Formula; Symmetry; System; Theory; Remark; Result; expt.
HfSSe; P3m1; +2% biaxial strain in the (0001) plane; HSE06+D3(BJ); -; "calculated smallest valence-to-conduction band gap at the same k-point 1.911 eV; strain energy E_s 9.028 meV per atom; half-trace of the in-plane stress tensor (compression negative) 3.119 GPa"; -
CsKNaP; P-3m1; -; vdW-DF3-opt2; doubtful: it relaxed to a cell whose proportions differ from the given one's by over 8%; lowest zone-centre optic mode frequency (negative when imaginary) 46.52 1/cm; -
CaGaH5; P21; -; DFT (PBEsol); -; static dielectric constant κ 20.5; -
B3 ZnO; -; under uniaxial strain of +1.2% in the [001] direction; DFT (PBEsol); -; volume 11.9 A^3/atom; unstrained ZnO (P63mc): volume 11.90 Å³/atom (298 K, diffraction)
KScS2; P-3m1; -; hybrid DFT (HSE06); -; formation enthalpy -1.91 eV per atom; -
PtSe; R3m; -; optB88-vdW; -; formation enthalpy -0.07 eV per atom; -
NbRuSi; P-6m2; biaxial ε_∥ = +3%, (10-10) plane; hybrid DFT (HSE06); -; calculated band-gap energy 0.00 eV; unstrained NbRuSi (TiFeSi type, oI36, Ima2): band gap 0 eV (a metal, no gap)
TaGaSeCl4; C2; -; vdW-DF2; -; reciprocal of the direction-averaged inverse hole effective mass 0.856 m₀; -
Sc2HfAu2; P-3m1; -; DFT (PBEsol); -; volume 21.4 A^3/atom; -
AlB2N2P; I-4m2; at 5 GPa; DFT (r2SCAN); -; "lowest zone-centre optic mode frequency (negative when imaginary) 290.2 1/cm; mean κ_lat (T = 300 K) 70.35 W/(m·K); κ_L (⊥ c, 300 K) 80.18 W/(m·K); average lattice thermal conductivity of the isotopically pure crystal at 300 K 72.60 W/(m·K)"; -
MgHgSe2; Cm; -; DFT (PBEsol); -; volume 27.4 A^3/atom; -
TaNbTiSi6; P2; -; PET-MAD-S 1.6 (machine-learned potential); -; compression modulus 156 GPa; -
NiAuIn2; R3m; on the lattice of NiAuAg2; DFT (r2SCAN); -; "mean nearest-neighbor separation 2.632 Å; ⟨d⟩ from the In site to its 12 NNs 2.895 Å"; -
SnGe2SiO8; Cmmm; -; DFT (PBEsol); -; volume 9.7 A^3/atom; -
RbNaTeCl6; P312; -; hybrid DFT (HSE06); -; calculated smallest valence-to-conduction band gap at the same k-point 3.981 eV; -
La3GaO; P4/mmm; -; DFT (PBEsol); -; "in-plane ρ_0 × λ (⊥ c) 10.32 10⁻¹⁶ Ω m²; (ρλ)_c 19.28 10⁻¹⁶ Ω m²; ν (Hill average) 0.336; longitudinal acoustic velocity (polycrystalline average) 3.478 km s⁻¹; aggregate shear-wave velocity V_S 1.729 km s⁻¹; elastic-constant Debye temperature T_D 202.6 K"; -
wurtzite CdTe; P63mc; -; hybrid DFT (HSE06); -; volume 35.3 A^3/atom; CdTe (F-43m): volume 34.01 Å³/atom (diffraction)
KTl3F4; Pm; -; AM05; -; average electron effective mass 0.89 m₀; -
Ba2HFI2; P-4m2; under uniaxial strain of -0.8% in the [110] direction; DFT (LDA); -; calculated band-gap energy 3.31 eV; -
ScTe; P6_3/mmc; at 1.5 GPa; DFT (r2SCAN); -; volume 24.9 A^3/atom; ScTe (P63/mmc) at ambient pressure: volume 24.71 Å³/atom (293 K, diffraction)
BaInGeH; P3m1; -; SCAN; -; volume 23.8 A^3/atom; -
Ti2MoVN4; P3m1; in the unit cell of Cr2MoVN4; DFT (r2SCAN); -; lowest zone-centre optic mode frequency (negative when imaginary) 174.2 1/cm; -
CsK2Ag2H5; C2/m; in the unit cell of CsK2Na2H5; hybrid DFT (HSE06); -; calculated smallest valence-to-conduction band gap at the same k-point 2.752 eV; -
SnInBiSe; P3m1; -; PET-OMAD-S+D3(BJ) (machine-learned potential); -; compression modulus 40 GPa; -